[DFT (PBEsol)] Ni2Ti3O8 (C2/m, monoclinic): mean atomic volume = 10.3 Å3/atom
[HSE06+D3(BJ)] ZrTaVMoS8 (Pmm2, orthorhombic): mean atomic volume = 18.1 Å3/atom
[vdW-DF3-opt2] C6H8N2O4 (P2_1/c, monoclinic): mean atomic volume = 9.5 Å3/atom; vs experimental value: volume = 10.45 Å³/atom (180 K, diffraction)
[DFT (r2SCAN)] In3P2As (P-4m2, tetragonal), P-4m2-type order, 22% pairs of dissimilar atoms: mean atomic volume = 26.6 Å3/atom
[DFT (PBEsol)] ZrPd3Ge2Si2 (Pm, monoclinic): mean atomic volume = 15.8 Å3/atom
[DFT (r2SCAN)] Hg2MgSSe2 (P-3m1, trigonal): mean atomic volume = 21.9 Å3/atom
[SevenNet-l3i5 (machine-learned potential)] Ag7Al3 (C2/m, monoclinic): mean atomic volume = 17.2 Å3/atom
[WC] TaPt3 (Pm-3m, cubic), -2% (110) biaxial strain: mean atomic volume = 15.4 Å3/atom; vs experimental value: unstrained TaPt3 (Pmmn): volume = 15.39 Å³/atom (diffraction)
[SevenNet-0+D3(BJ) (machine-learned potential)] Cd5HgS5Te (P3m1, trigonal), pressure: 4 GPa: mean atomic volume = 25.1 Å3/atom
[WC] MgSn2CdTe4 (P2/m, monoclinic): mean atomic volume = 29.2 Å3/atom
[SevenNet-0 (machine-learned potential)] Ba3HfZr2P6 (C2/m, monoclinic): mean atomic volume = 25.7 Å3/atom
[PET-OMat-S (machine-learned potential)] In2Ga2AsSb3 (P3m1, trigonal): mean atomic volume = 31.8 Å3/atom
[DFT (r2SCAN)] Mo2Pt3 (P3m1, trigonal), pressure: 12 GPa: mean atomic volume = 14.8 Å3/atom
[WC] MgSnCl6 (P312, trigonal): mean atomic volume = 22.9 Å3/atom
[DFT (PBEsol)] Ta3Nb2Fe (Cmmm, orthorhombic), ↑↓↑↓ spin stacking of (110) planes: mean atomic volume = 16.3 Å3/atom
[MACE-MPA-0 (machine-learned potential)] Hf4PdPtNi2Si4 (Pm, monoclinic): mean atomic volume = 17.3 Å3/atom